Eu2O2S (P-3m1): theory against experiment

Lattice constant a: calculated: PBEsol 3.84 Å | experiment: 3.869 Å (powder, XRD pattern fitting); 3.872 Å (powder XRD); 3.87 Å (hexagonal)
Lattice constant c: calculated: PBEsol 6.638 Å | experiment: 6.68 Å (hexagonal); 6.686 Å (powder XRD); 6.646 Å (powder, XRD pattern fitting); 6.686 Å (La2O3 type)
Density: calculated: r2SCAN 6.95 g/cm³; r2SCAN+rVV10 7.04 g/cm³; PBEsol 7.21 g/cm³ | experiment: 7.04 g/cm³ (hexagonal)